Simulation summary

[GGA-PBE] Lu3NbO7 [Cmmm]: theoretical smallest valence-to-conduction band gap at the same k-point = 2.598 eV; vs experimental value: Lu3NbO7 (alloy, Fm-3m): band gap 3.8 eV (absorption edge in optical transmission)
[GGA-PBEsol] VNbO4 [Cmmm], +2.4% uniaxial strain along [100]: cell volume per atom = 10.9 Å^3/atom
[GGA-PBEsol] PdPt3 [Pm-3m]: density of states within about 0.2 eV of the Fermi energy = 1.756 states/eV per atom, mean Fermi speed = 3.093 10⁵ m/s, Voigt–Reuss–Hill shear modulus = 71.28 GPa, VRH Young's modulus = 196.5 GPa, C11 = 334.5 GPa, C12 = 236.4 GPa
[r²SCAN] wolframite-type ScNbO4 [P2/c], -1% biaxial strain in the (001) plane (remark: doubtful): hole effective mass m_h* harmonically averaged over directions = 2.737 m₀
[RPBE] B2 CoAl [Pm-3m]: cell volume per atom = 11.8 Å^3/atom
[GGA-PBEsol] half-Heusler IrMnSb, ε_[001] = -2.4%, uniaxial: net magnetization = 1.00 μB per atom; vs experimental value: unstrained IrMnSb (C1_b half-Heusler, F-43m): saturation moment per atom 1.27 μB
[GGA-PBE] AuLiGa2 [Fm-3m]: density of states within about 0.2 eV of the Fermi energy = 0.289 states/eV per atom, mean Fermi speed = 10.39 10⁵ m/s
[DFT-LDA] YSc3InN5 [Cm], ε_[010] = +2.4%, uniaxial: maximum first-shell In–neighbour separation r_max = 2.389 Å, average Poisson strain = -0.506 %
[r²SCAN] Zr3SiO4 [Imm2]: density of states within about 0.2 eV of the Fermi energy = 0.338 states/eV per atom
[GGA-PBE] Co3Pd [Imm2], spins ferromagnetic: density of states within about 0.4 eV of the Fermi energy = 1.011 states/eV per atom, spin polarization near E_F = -70.08 %, maximum atom-resolved spin moment = 1.840 μ_B
[GGA-PBE] CdSc2S4 [I-4], on the lattice of CdAl2S4 (remark: without LO-TO splitting): maximum zone-center phonon frequency (no LO-TO splitting) = 377 1/cm
[PET-OMat-S (machine-learned potential)] NbTlAlAs2 [P-4m2]: C11 = 42.51 GPa, C12 = 55.47 GPa, C13 = 18.20 GPa, C33 = 52.26 GPa, C44 = -2.22 GPa
[GGA-PBEsol] ZrNbMn [Imma]: density of states within about 0.2 eV of the Fermi energy = 0.870 states/eV per atom, spin polarization near E_F = 6.89 %, maximum atom-resolved spin moment = 0.249 μ_B
[SevenNet-0 (machine-learned potential)] MgMn5S3Se3 [P3m1]: bulk modulus B = 52 GPa
[r2SCAN+D3(BJ)] Sn6SiC5 [Cm], pressure: 4 GPa: theoretical bandgap = 0.00 eV
[SevenNet-l3i5 (machine-learned potential)] YAl3O6 [C2/m]: formation energy per atom = -3.05 eV atom⁻¹
[GGA-PBE] In3GaAl2N6 [P3m1], +0.8% uniaxial strain along [11-20]: cell volume per atom = 13.5 Å^3/atom
[AM05] CsCaBr2I [Pmma]: formation energy per atom = -2.17 eV atom⁻¹
[GGA-PBE] PbMgF4 [Pmn2_1]: formation energy per atom = -2.81 eV atom⁻¹
[HSE06@PBE] AlGa2N3 [P3m1]: theoretical bandgap = 3.52 eV; vs experimental value: AlGa2N3 (alloy, P63mc): band gap 4.09 eV (film, photoluminescence peak)
[GGA-PBEsol] Ti3C2F [P-4m2]: lattice parameter a = 2.902 Å, c-axis lattice parameter = 8.015 Å, volumetric mass density = 4.591 g/cm^3, avg. NN distance r_NN = 2.167 Å, d_min(C–first shell) = 2.135 Å, maximum first-shell C–neighbour separation r_max = 2.194 Å
[PET-MAD-S 1.6 (machine-learned potential)] Ag5CuBi2 [Pmm2] (remark: without LO-TO splitting): maximum zone-center phonon frequency (no LO-TO splitting) = 143 1/cm
[WC] β-cobalt: net magnetization = 1.55 μB per atom; vs experimental value: saturation moment per atom 1.7 μB (fcc, bulk phase value)
[PET-OMat-S (machine-learned potential)] MnCdSeTe [P3m1]: lowest optical phonon frequency at Γ (imaginary shown as negative) = 57.52 1/cm